DFT results

Calculations on ilmenite NiTiO3 (R-3) (+4.5% uniaxial strain along [1-100]) with PET-OMat-S (machine-learned potential) (remark: not the ground state) yield a volume of 10.5 Å³ per atom. In the lab, unstrained NiTiO3 (R-3) shows a volume of 10.11 Å³/atom (diffraction).
Calculations on Cd$_2$Hg$_3$Zn$_3$Te$_8$ (#156) with vdW-DF-cx (remark: doubtful: it includes the strain energy of another functional's geometry) yield a formation energy of -0.22 eV per atom.
With r2SCAN, we obtain for CsTlCu$_2$Br$_3$Cl (#1) ((001) plane strained biaxially by -1.2%) a lowest optical phonon at the zone centre (negative if imaginary) of 19.15 cm⁻¹, a mean electronic relative permittivity of 3.456 and a long-wavelength refractive index (mean over directions) of 1.859.
With HSE06, we obtain for TiZrTa$_2$Si$_2$ (#107) a computed band gap of 0.00 eV.
With r2SCAN+D3(BJ), we obtain for K2PdF6 (P-3m1) a formation energy of -2.35 eV per atom. As measured, it has a formation enthalpy of -2040 kJ/mol (at 298 K, by solution calorimetry).
With r2SCAN, we obtain for Ag$_4$Cu$_3$AuSb$_4$ (#121) a density of states within about 0.4 eV of the Fermi level of 0.306 states/eV per atom, a highest zone-centre vibration of the computed cell of 166.9 cm⁻¹ and an energy of mixing from AgCuSb and AgAuSb in the P4/nmm structure of 4.996 meV/atom.
With HSE06, we obtain for Sn$_2$Sc$_2$S$_5$ (#164) a computed band gap of 0.39 eV.
Calculations on Te$_2$Se (#160) ((0001) plane strained biaxially by -2.4%) with rev-vdW-DF2 yield a lowest optical phonon at the zone centre (negative if imaginary) of 94.73 cm⁻¹, a mean lattice thermal conductivity at 300 K of 3.681 W/(m K), a lattice thermal conductivity across the c axis at 300 K of 4.968 W/(m K), a lattice thermal conductivity along the c axis at 300 K of 1.108 W/(m K) and a mean lattice thermal conductivity at 300 K with a single isotope of each element of 3.730 W/(m K).
Calculations on Cd$_3$Zn$_2$Se$_2$Te$_3$ (#44) with HSE12+SOC yield an electron effective mass of 0.11 electron masses.
Calculations on BaRuCdH$_6$ (#8) with r2SCAN yield a volume of 12.1 Å³ per atom.
With PBEsol, we obtain for MgAuPdZn (#216) a computed band gap of 0.00 eV.
Calculations on Zr$_6$RhSn (#200) with PET-OMat-S (machine-learned potential) yield a volume of 21.2 Å³ per atom.
Calculations on Sc$_2$Si (#63) with optB88-vdW yield a volume of 20.4 Å³ per atom.
With PBEsol, we obtain for Hf5Zr3O4 (Cm) a formation energy of -1.85 eV per atom.
With MACE-MPA-0 (machine-learned potential), we obtain for Pb$_4$Cd$_2$S$_3$Se$_3$ (#12) a formation energy of -0.52 eV per atom.
Calculations on A15 V$_3$As (#223) with HSE06 yield a computed band gap of 0.00 eV. When it is measured, the band gap is 0 eV (A15, a metal, no gap).